Calculated properties

When LiIr<sub>2</sub>Ge in Fm-3m is calculated with r2SCAN meta-GGA, the highest Γ-point phonon frequency without LO–TO splitting is 487 cm-1, the minimum optical vibrational frequency is 157 cm-1 and the root mean square phonon frequency ω<sub>rms</sub> is 278 cm-1.
We ran r2SCAN meta-GGA on Mg<sub>3</sub>In<sub>2</sub>N<sub>4</sub> in C2 and found that its V/N is 14.1 Å³ per atom.
When Zr3Ti2Si3B in P63/mcm is calculated with r2SCAN meta-GGA, the ΔH<sub>f</sub> is -0.87 eV/atom.
We ran r²SCAN+D4 on LiNb<sub>3</sub>I<sub>8</sub> in P3m1 and found that its total magnetic moment per atom is 0.00 μB/atom.
When CsCuCd<sub>2</sub>Te<sub>3</sub> in Ama2 (compare: mixture) is calculated with RPBE against the same mixture relaxed again, the RPBE energy relative to the mixture of competing phases is 49 meV atom⁻¹.
When beryllium imide (BeNH) in P4/nmm (carriers: electrons) is calculated with PBEsol, with HSE06's band energies, the acoustic phonon contribution to electron resistivity (to the nearest 5%) is 60 % and the electron density-of-states effective mass (HSE06) is 0.55 m_0.
When BaHSCl in C2/m is calculated with the Bethe-Salpeter equation (on r²SCAN's bands), the first bright exciton's total oscillator strength is 0.17 per nm³, the exciton singlet–triplet splitting is 368.7 meV, the polarization-maximized oscillator strength of the lowest bright excitonic transition is 0.5 per nm³, the BSE-calculated electron–hole binding energy of the lowest-lying spin-singlet exciton is 1.527 eV and the energy offset ΔE of the lowest optically bright exciton from the lowest singlet state is 291 meV.
We ran an independent-particle absorption spectrum (r²SCAN+rVV10, shifted to HSE06's gap) on SeBr<sub>2</sub>Cl<sub>2</sub> in I-42m and found that its birefringence at 589 nm is 0.253, its refractive index at 589 nm is 2.55 and its calculated absorption onset relative to the band gap is 0.17 eV.
When Pb<sub>2</sub>DyTaO<sub>6</sub> in C2 is calculated with DFT (PBEsol), the volumetric mass density is 9.85 g/cm3.
We ran GW (G₀W₀@r²SCAN) on Li<sub>2</sub>VO<sub>3</sub>(OH) in Pmn2<sub>1</sub> and found that its calculated energy band gap is 6.76 eV.
When Ti<sub>2</sub>WGe<sub>2</sub> in P4/mbm is calculated with r2SCAN meta-GGA, the total magnetic moment per atom is 0.00 μB/atom.
We ran DFT (PBE) on LaAgAl in I4<sub>1</sub>md and found that its ΔH<sub>f</sub> is -0.34 eV/atom.
We ran r2SCAN meta-GGA on PtAuInSn in P3m1 and found that its total magnetic moment per atom is 0.00 μB/atom.
We ran r2SCAN meta-GGA on Nd<sub>2</sub>Ti<sub>2</sub>O<sub>5</sub>Se<sub>2</sub> in C2/m (remark: 4f moments left out) and found that its total magnetic moment per atom is 0.00 μB/atom.
When Cs<sub>2</sub>ZnF<sub>4</sub> in I4/mmm is calculated with r2SCAN meta-GGA, the total magnetic moment per atom is 0.00 μB/atom.
We ran r²SCAN+rVV10 on TiRhGa in P63/mmc and found that its V/N is 14.4 Å³ per atom.
We ran r2SCAN meta-GGA on Li<sub>2</sub>BaSi in Pmmn and found that its volumetric mass density is 3.01 g/cm3, its crystal binding energy relative to isolated atoms is 2.81 eV/atom and its electronic density of states at the Fermi level N(E<sub>F</sub>) is 0.079 per eV per atom. Experiment gives Li2BaSi (Pmmn) a density of 2.99 g/cm³ (X-ray density).
When Si<sub>3</sub>AsP<sub>2</sub>Cl<sub>3</sub> in P31m is calculated with HSE06 hybrid DFT, the calculated lowest direct bandgap is 3.56 eV.
We ran Boltzmann equation in PET-MAD, on a structure that the potential relaxed and DFT didn't on GaRhO<sub>3</sub> in P6<sub>3</sub>/mmc (temperature: 300, grain: 20) and found that its orientationally averaged κ<sub>ph</sub> at T = 300 K from the BTE with MLIP force constants is 58.85 W/m·K, its largest principal value of the lattice thermal conductivity tensor at 300 K (machine learning interatomic potential, phonon BTE) is 75.50 W/m·K, its lattice contribution to the thermal conductivity at 300 K, minimized over direction (Boltzmann equation, ML interatomic potential) is 25.55 W/m·K, its lattice thermal conductivity anisotropy ratio κ<sub>max</sub>/κ<sub>min</sub> at 300 K (BTE, machine-learned potential) is 2.95, its MLIP-BTE average κ<sub>lat</sub> at 300 K with no isotope scattering is 60.08 W/m·K and its MLIP-predicted mean relative line width of the phonon modes at 300 K from the Peierls-Boltzmann equation is 0.6 %.
When C49 hafnium disilicide in Cmcm is calculated with r2SCAN meta-GGA, the V/N is 16.2 Å³ per atom. As measured, it has a volume of 16.23 Å³/atom (diffraction).
We ran r²SCAN+rVV10 on ZrTe<sub>2</sub>I<sub>2</sub> in C2/m and found that its total magnetic moment per atom is 0.00 μB/atom.
When KZn2ScTe4 in C2/m is calculated with r2SCAN meta-GGA, the V/N is 32.2 Å³ per atom.
When Be2W2BN5 in R3m is calculated with r²SCAN with spin-orbit coupling, the spin splitting at the top of the valence band with the r2SCAN meta-GGA is 0.000 meV, the Rashba parameter at the VBM (r2SCAN) is 0.22 eV Å, the single-axis spin fraction at the valence band edge in r²SCAN is 50 %, the overall single-axis fraction of the VBM spin texture (r2SCAN) is 50 % and the CBM spin splitting (r2SCAN) is 154 meV.
We ran r2SCAN meta-GGA on UW<sub>4</sub>C<sub>4</sub> in P4/m and found that its volumetric mass density is 15.35 g/cm3, its energy above the lowest-energy combination of other phases is 79 meV atom⁻¹, its crystal binding energy relative to isolated atoms is 7.70 eV/atom and its electronic density of states at the Fermi level N(E<sub>F</sub>) is 0.47 per eV per atom.
When AlAsO4 in Cmmm (compare: structure) is calculated with DFT-LDA, the DFT-LDA bandgap E<sub>g</sub> is 1.69 eV.
We ran r²SCAN+rVV10 on BaMgSn in P4/nmm and found that its ΔH<sub>f</sub> is -0.71 eV/atom.
When KZn3Bi3 in Pm-3n is calculated with a learned potential, on a structure that the potential relaxed and DFT didn't, the MLIP-relaxed volume (no DFT relaxation) is 32.24 Å³ per atom, the E<sub>f</sub> (MLIP energy and geometry, not DFT-relaxed) is -0.026 eV/atom and the MLIP energy above competing phases (MLIP-relaxed structure, no DFT relaxation) is 126 meV atom⁻¹.
When Nb<sub>2</sub>CBr<sub>2</sub> in R-3m is calculated with r²SCAN+rVV10, the total magnetic moment per atom is 0.00 μB/atom.
We ran r2SCAN meta-GGA on TbBiNb<sub>2</sub>O<sub>8</sub> in C2 and found that its volumetric mass density is 7.36 g/cm3 and its energy above the lowest-energy combination of other phases is 13 meV atom⁻¹.
When Li<sub>3</sub>Al in Fm-3m is calculated with PBEsol with the coupling to phonons, the γ is 5.87 mJ/(mol K²).
When wurtzite cuprous hydride is calculated with r2SCAN meta-GGA, the calculated Kane energy at the minimum direct band gap is 3.98 eV.
When LiLuTe<sub>2</sub> in R-3m is calculated with r²SCAN+rVV10, the V/N is 27.4 Å³ per atom.